First-principles data

Formula & Symmetry & System & Method & Remark & Result & experiment \\
\hline
W$_2$Se$_3$Te & - & 2D sheet, +1.5% in-plane uniaxial strain perpendicular to the shortest lattice vector & PBE & - & calculated VBM–CBM gap 1.33 eV & - \\
Cd7SeSTe5 & Cm & - & r2SCAN & - & E$_f$ -0.61 eV per atom & - \\
1T-RhTe$_2$ & P-3m1 & +1.2% isotropic strain within the (0001) plane & PBE & - & D(E) averaged from about 0.2 eV below to about 0.2 eV above E$_F$ 0.539 states/eV per atom; average v$_F$ 6.432 10⁵ m/s; strain energy per atom 3.095 meV/atom; mean in-plane stress σ$_∥$ (positive = tensile) 1.403 GPa & - \\
cubic RbGeI$_3$ & - & - & r2SCAN+D3(BJ) & - & calculated VBM–CBM gap 0.47 eV & - \\
InGaN$_2$ & R-3m & under 8 GPa pressure & PBEsol & without LO-TO splitting & ω$_{max}$(Γ) 595 1/cm & - \\
TiW$_2$TaSi$_4$ & Pmm2 & - & PBE & doubtful: it includes the strain energy of another functional's geometry & E$_f$ -0.20 eV per atom & - \\
InBC & P-6m2 & - & r2SCAN & doubtful & D(E) averaged from about 0.2 eV below to about 0.2 eV above E$_F$ 0.241 states/eV per atom & - \\
Cd$_3$SiTe & Pmmm & - & WC & doubtful: it includes the strain energy of another functional's geometry & E$_f$ 0.16 eV per atom & - \\
CrW$_3$C$_2$N$_2$ & Fmm2 & -1.2% isotropic strain within the (001) plane & SevenNet-0 (machine-learned potential) & - & strain energy per atom 4.816 meV/atom; mean in-plane stress σ$_∥$ (positive = tensile) -6.498 GPa & - \\
Al$_2$SeS & - & 2D sheet, biaxial strain ε$_∥$ = +1% & HSE06@PBE & doubtful & ionization energy 6.54 eV & - \\
In$_2$BP$_2$As & P3m1 & - & PBEsol+D3(BJ) & - & D(E) averaged from about 0.2 eV below to about 0.2 eV above E$_F$ 0.100 states/eV per atom & - \\
La3ScO6 & R-3 & - & PBE & - & volume 16.7 A^3/atom & - \\
CuScO$_2$ & P-6m2 & - & PBEsol & - & volume 12.0 A^3/atom & CuScO2 (P63/mmc): volume 12.78 Å³/atom (11 K, diffraction) \\
Sr$_2$SnS$_4$ & Ama2 & - & PBEsol & - & first-shell S bond distance (max.) 2.431 Å & - \\
Zr$_3$SnO$_8$ & I-42m & - & PBE & - & ρ 6.217 g cm⁻³; average nearest-neighbour interatomic distance 2.045 Å; unit-cell parameter a 5.114 Å; cell parameter along the c axis 10.63 Å & - \\
Cr$_6$FeNi & Pm-3 & - & SevenNet-l3i5 (machine-learned potential) & - & v$_L$ (polycrystal) 6.519 km s⁻¹; transverse sound velocity v$_t$ of the polycrystalline aggregate 2.975 km s⁻¹; Debye temperature from elastic wave velocities 442.4 K & - \\
L11 NiCu & R-3m & - & PBE & - & average v$_F$ 3.537 10⁵ m/s & - \\
Ti$_2$CSn MAX phase & P6$_3$/mmc & +0.75% [11-20]/[1-100] shear strain & MACE-MPA-0 (machine-learned potential) & - & strain energy per atom 0.224 meV/atom; stress in shear 0.638 GPa & - \\
CaIrO$_3$ & I4/mcm & - & LDA & - & D(E) averaged from about 0.2 eV below to about 0.2 eV above E$_F$ 0.499 states/eV per atom & - \\
Ni$_4$AuCuSn$_2$ & R-3m & (10-10) in-plane biaxial strain of -3.6%, no out-of-plane cell relaxation & PBE & - & D(E) averaged from about 0.2 eV below to about 0.2 eV above E$_F$ 0.485 states/eV per atom; strain energy per atom 43.36 meV/atom; mean in-plane stress σ$_∥$ (positive = tensile) -14.93 GPa & - \\
ZrSnSSe$_3$ & - & 2D sheet, +3.6% uniaxial strain along the shortest lattice vector & HSE03 & - & conduction band minimum below the vacuum level 6.33 eV & - \\
FeCo$_2$ & C2/m & - & PBEsol & - & net magnetization 1.89 μ_B/atom & - \\
rutile HfO$_2$ & - & +2% uniaxial deformation along [110] & PBEsol & - & unit-cell parameter a 4.862 Å; cell parameter along the c axis 3.178 Å; ρ 9.307 g cm⁻³; average nearest-neighbour interatomic distance 2.078 Å; minimum first-shell distance around Hf 2.071 Å; first-shell Hf bond distance (max.) 2.114 Å & unstrained HfO2 (phase not stated): density 10.2 g/cm³ \\
AuAlAsI & R3m & - & PBEsol+D3(BJ) & - & volume 26.2 A^3/atom & - \\
NiAl & C2/m & -2% isotropic strain within the (010) plane & EAM (force field) & - & volume 12.0 A^3/atom & unstrained NiAl (Pm-3m): volume 11.96 Å³/atom (diffraction) \\
WMoSe$_3$Te & - & 2D sheet, -0.75% in-plane uniaxial strain perpendicular to the shortest lattice vector & PBEsol & doubtful & average electron effective mass 0.52 m_e & - \\
AgTaO$_3$ & R-3c & uniaxial [0001] strain of +1.5%, laterally clamped & HSE06 & - & calculated VBM–CBM gap 3.16 eV & - \\
Ag$_2$Mn$_2$B$_2$O$_7$ & P-31c & - & r2SCAN & - & calculated band gap on the k-point mesh, which may exceed the true gap (0 if below 0.1 eV) 0.00 eV & - \\
CuAu-ordered AlGaAs$_2$ & P-4m2 & - & PET-MAD-S 1.6 (machine-learned potential) & - & lowest zone-center optical phonon frequency (negative if imaginary) 91.62 1/cm & - \\
AlGaP$_2$Se$_8$ & C2 & - & MACE-MPA-0+D3(BJ) (machine-learned potential) & - & E$_f$ -0.29 eV per atom & - \\
Li$_8$HfO$_6$ & R-3 & (0001) in-plane biaxial strain of +3%, no out-of-plane cell relaxation & LDA & - & calculated VBM–CBM gap 5.15 eV & - \\
V$_6$SiAs & Pm-3 & - & PBE & - & lowest zone-center optical phonon frequency (negative if imaginary) 158.7 1/cm & - \\